Computed values

compound & symmetry & method & bulk modulus K [GPa] & experiment \\
\hline
MgTiSi2Te6 & R3 & r2SCAN meta-GGA & 19 & - \\
Ru2Si & Pnma, No. 62 & r2SCAN meta-GGA & 281 & - \\
C40 VSi2 & P6222 & r2SCAN meta-GGA & 188 & bulk modulus = 167.2 GPa (single crystal, Hill average of measured single-crystal elastic constants) \\
TlMoSe2 & P63/mmc, No. 194 & r2SCAN+rVV10 & 51 & - \\
Ga2AlSe3 & P-3c1, No. 165 & r2SCAN meta-GGA & 21 & - \\
Rh2Ir2Pt4P3 & I41md, No. 109 & r2SCAN meta-GGA & 255 & - \\
A-site-ordered perovskite GdCu3Mn4O12 & - & r2SCAN meta-GGA & 230 & - \\
AuTaWO6 & C2221, No. 20 & r2SCAN meta-GGA & 136 & - \\
YTiGe & I4/mmm & r2SCAN meta-GGA & 90 & - \\
CuCo2O3(OH) & Pmn21, No. 31 & r2SCAN+U & 168 & - \\
HfZrO2S2 & P21, No. 4 & r2SCAN meta-GGA & 147 & - \\
LaY3Hf2Ta2N10 & Pm, No. 6 & r2SCAN meta-GGA & 181 & - \\
ordered Hf0.5Zr0.5Br4 & P2, No. 3 & r2SCAN meta-GGA & 7 & - \\
RhSnF7 & C2221 & r2SCAN meta-GGA & 66 & - \\
AlIrV2O8 & C2/m & r2SCAN+U & 182 & - \\
CoZr2N2Se2 & R-3m, No. 166 & r2SCAN meta-GGA & 132 & - \\
YV3O9 & C2/c, No. 15 & r2SCAN meta-GGA & 28 & - \\
K7La5H2O10 & P-3m1, No. 164 & r2SCAN meta-GGA & 58 & - \\
ZrGe2Te4 & Cmmm, No. 65 & r2SCAN+rVV10 & 43 & - \\
Sc4ON3 & Pm-3m, No. 221 & r2SCAN meta-GGA & 211 & - \\
K2ZrO3 & C2/m, No. 12 & r2SCAN meta-GGA & 85 & - \\
Ca2Zr3O8 & C2/m, No. 12 & r2SCAN meta-GGA & 122 & - \\
Ca3GeSe2S2 & P31 & r2SCAN+rVV10 & 50 & - \\
ThMn7Pt24 & Pm-3m, No. 221 & r2SCAN meta-GGA & 217 & - \\